First-principles data

When K1 Nb2 O4 [Pmma, orthorhombic] (nonmagnetic calculation) is calculated with r2SCAN meta-GGA, the atomic volume is 14.4 Å^3/atom.
When Ag2 O8 Te3 [P$\bar{1}$, triclinic] is calculated with r2SCAN meta-GGA, the atomic volume is 15.0 Å^3/atom.
When orthorhombic Ba$_2$SiO$_4$ [Pnma, orthorhombic] is calculated with r2SCAN meta-GGA, the atomic volume is 16.0 Å^3/atom. Experimentally, Ba2SiO4 (Pnma) has a volume of 15.84 Å³/atom (diffraction).
When C12 Cs1 Mo3 O6 Ti12 [P$\bar{6}$2m, hexagonal] is calculated with r2SCAN meta-GGA, the atomic volume is 12.1 Å^3/atom.
We ran r2SCAN meta-GGA on Co3 Ga2 Ni1 [P4/mmm, tetragonal] and found that its atomic volume is 11.7 Å^3/atom.
We ran r2SCAN+rVV10 on Bi16 Cr1 Gd1 Ge14 Te48 [P31m, trigonal] and found that its atomic volume is 33.8 Å^3/atom.
We ran r2SCAN+rVV10 on Al1 Ca1 Sb1 Te1 [P6$_3$mc, hexagonal] and found that its atomic volume is 30.9 Å^3/atom.
We ran r2SCAN meta-GGA on Ti2Cu2P3 [P63/mmc] and found that its atomic volume is 14.7 Å^3/atom.
When F1 Mg10 N13 P4 [Cm, monoclinic] is calculated with r2SCAN+rVV10, the atomic volume is 10.9 Å^3/atom.
When Co3 Ir1 Pd4 [P4mm, tetragonal] is calculated with r2SCAN meta-GGA, the atomic volume is 13.5 Å^3/atom.
When Ga1 Ni3 Si5 [Imm2, orthorhombic] is calculated with DFT (PBEsol), the atomic volume is 13.2 Å^3/atom.
When 1T-CoSe$_2$ is calculated with r2SCAN+rVV10, the atomic volume is 17.7 Å^3/atom. Measurements on CoSe2 (Pa-3) find a volume of 16.76 Å³/atom (diffraction).
We ran r2SCAN meta-GGA on Lu1 O4 Pu1 [R$\bar{3}$m, rhombohedral] and found that its atomic volume is 12.2 Å^3/atom.
When Al2 O13 Ta1 V3 [C2/m, monoclinic] is calculated with r2SCAN meta-GGA, the atomic volume is 11.5 Å^3/atom.
When Ca2 S4 Si1 [P2$_1$/m, monoclinic] is calculated with r2SCAN meta-GGA, the atomic volume is 22.3 Å^3/atom.
We ran r2SCAN meta-GGA on Ru1 Ta1 Te4 [Pmn2$_1$, orthorhombic] and found that its atomic volume is 27.3 Å^3/atom.
We ran DFT (PBEsol) on Ba2 N1 Nb2 O5 [P4/mmm, tetragonal] and found that its atomic volume is 13.6 Å^3/atom.
We ran r2SCAN+rVV10 on Be1 Mg2 Te4 Zn1 [Pc, monoclinic] and found that its atomic volume is 29.1 Å^3/atom.
When K4 Sb3 Te8 Y1 [R$\bar{3}$m, rhombohedral] is calculated with r2SCAN+rVV10, the atomic volume is 34.7 Å^3/atom.
When CaGe3 [Cmcm] is calculated with r2SCAN meta-GGA, the atomic volume is 21.9 Å^3/atom.
We ran r2SCAN+rVV10 on AgPt2IrSe6 [P-31m] and found that its atomic volume is 22.1 Å^3/atom.
When Co5 Ge1 [C2/m, monoclinic] is calculated with r2SCAN meta-GGA, the atomic volume is 11.2 Å^3/atom.
When Y3ScO6 [Ia-3] is calculated with r2SCAN meta-GGA, the atomic volume is 14.2 Å^3/atom.
We ran r2SCAN+rVV10 on Bi1 La7 O12 [R$\bar{3}$, rhombohedral] and found that its atomic volume is 18.1 Å^3/atom.